First-principles data

PBEsol+SOC predicts that CuO (Pca21) (on the lattice of SnO) has a magnetic moment per atom of 0.30 Bohr magnetons per atom.
rVV10+U gives rhombohedral YCrO3 (R-3c) (remark: not the ground state) a magnetic moment per atom of 0.60 Bohr magnetons per atom.
optB88-vdW gives tetragonal CrMn2Ni (P4/mmm) (+0.75% axial strain in the [100] direction) (remark: doubtful) a magnetic moment per atom of 1.18 Bohr magnetons per atom.
LAK gives tetragonal Ba2CrSbSO5 (I4mm) a magnetic moment per atom of 0.30 Bohr magnetons per atom.
PBEsol predicts that rhombohedral ScSbCo2O6 (R3) (remark: not the ground state) has a magnetic moment per atom of 0.60 Bohr magnetons per atom.
LDA (VWN) gives Hf2TiSb (P4/mmm) a magnetic moment per atom of 0.00 Bohr magnetons per atom.
As measured, unstrained YCo4Ga (alloy, P6/mmm) has a saturation moment per atom of 0.7167 μB (4 K, magnetisation to 9 T). AM05 predicts that cubic YCo4Ga (F-43m) (-1% axial strain in the [001] direction) has a magnetic moment per atom of 0.75 Bohr magnetons per atom.
Measurements on CdVO3 (Pnma) find a net moment of 0.2 μB/atom (roughly, at 2 K, by SQUID magnetometry, on a polycrystal). r²SCAN predicts that orthorhombic CdVO3 (Cmcm) has a magnetic moment per atom of 0.20 Bohr magnetons per atom.
PBEsol+SOC gives tetragonal Sr2Fe2OSe2F2 (I4/mmm) (pressure: 12 GPa) a magnetic moment per atom of 0.75 Bohr magnetons per atom.
HSE06 predicts that CsCl-type MnPd (shear strain of +5.4% between the [110] and [001] directions) (remark: not the ground state) has a magnetic moment per atom of 2.42 Bohr magnetons per atom.
WC predicts that hexagonal CoWN2 (P6_3mc) (remark: not the ground state) has a magnetic moment per atom of 0.62 Bohr magnetons per atom.
HSE06 gives monoclinic InGaAlVAs4 (Pm) (+2.4% axial strain in the [100] direction) a magnetic moment per atom of 0.25 Bohr magnetons per atom.